Computed values

Within rVV10, SnTiPb2O6 [P4mm] is found to have an a-axis lattice constant of 3.906 angstrom, a lattice parameter c of 9.489 angstrom, a density ρ of 7.764 g/cm3 and a nearest-neighbor distance averaged over all atoms of 2.070 angstrom. ordered Ta1.5Nb0.5S5 [P4mm] (external pressure of 4 GPa) was studied in PBE, where its relative volume variation equals -7.924 %. Nb2SrO6 [P4/mmm] was studied in PBEsol, where its calculated E_gap equals 1.48 eV. As measured, Nb2SrO6 (P21/c) has a band gap of 4.18 eV (powder, UV-vis diffuse reflectance absorption edge). Within SevenNet-0 (machine-learned potential), Ba4Sb3 [I-43d] is found to have a bulk elastic modulus of 24 GPa. Li6NBr3 [I4/m] (uniaxially strained by -3% along [100]) was studied in PBE, where its lattice parameter c equals 9.005 angstrom, its density ρ equals 2.772 g/cm3, its nearest-neighbor distance averaged over all atoms equals 2.147 angstrom, its shortest bond length from Li to its first coordination sphere equals 1.910 angstrom, its maximum distance from Li to its first-shell neighbors equals 1.924 angstrom and its strain averaged over the two transverse directions equals 0.652 %. Within PBEsol, AlKSTe [Pmm2] (external pressure of 1.5 GPa) is found to have a density of states N(E) averaged over approximately E_F ± 0.2 eV of 0.036 states/eV per atom. Within GFN1-xTB (tight binding), rock-salt AgCl [Fm-3m] (at 2 GPa) is found to have a calculated minimum direct band gap of 3.183 eV. When AgCl (Fm-3m) at ambient pressure is measured, the smallest direct gap is 5.15 eV (single crystal, direct transition at zone centre). Within PBE, RhMgAs2 [R3m] is found to have a density of states N(E) averaged over approximately E_F ± 0.2 eV of 0.578 states/eV per atom and a mean Fermi velocity ⟨v_F⟩ of 4.566 10⁵ m/s. Within r²SCAN, anti-CdCl2-type Cs2O (external pressure of 4 GPa) is found to have a calculated minimum direct band gap of 2.821 eV. In experiments on Cs2O (R-3m) at ambient pressure, the smallest direct gap is 2.2 eV (powder, 4.2 K, optical absorption). TiMoN2 [Pmm2] was studied in PBEsol, where its a-axis lattice constant equals 2.752 angstrom, its lattice constant b equals 2.845 angstrom, its lattice parameter c equals 4.910 angstrom, its density ρ equals 7.423 g/cm3, its nearest-neighbor distance averaged over all atoms equals 2.130 angstrom and its shortest bond length from N to its first coordination sphere equals 2.130 angstrom. Within revTPSS, Pb3SeTe2 [P-3m1] is found to have a V/N of 32.3 Å^3/atom. AlBN2 [P-3m1] (external pressure of 8 GPa) was studied in rev-vdW-DF2, where its calculated E_gap equals 1.18 eV. ordered PbHf0.5Ti0.5O3 [Imm2] was studied in mBJ, where its direction-averaged hole mass m_h (harmonic mean) equals 0.603 mₑ. Within r²SCAN, ZnAg6Si [Pmm2] ((001) plane strained biaxially by +2.25%, remaining dimensions unchanged) is found to have a density of states N(E) averaged over approximately E_F ± 0.2 eV of 0.240 states/eV per atom, a total energy per atom referenced to zero strain of 11.25 meV atom⁻¹ and a mean in-plane stress σ_∥ (positive = tensile) of 4.486 GPa. ordered MoS0.25Se1.25Te0.5 [P3m1] ((0001) in-plane biaxial strain of +0.8%) was studied in PBE+D3(BJ), where its a-axis lattice constant equals 3.337 angstrom, its lattice parameter c equals 25.63 angstrom, its density ρ equals 7.160 g/cm3, its nearest-neighbor distance averaged over all atoms equals 2.545 angstrom, its shortest bond length from Mo to its first coordination sphere equals 2.424 angstrom and its maximum distance from Mo to its first-shell neighbors equals 2.706 angstrom. rock-salt TaC [Fm-3m] was studied in r²SCAN, where its V/N equals 11.1 Å^3/atom. As measured, it has a volume of 11.04 Å³/atom (diffraction).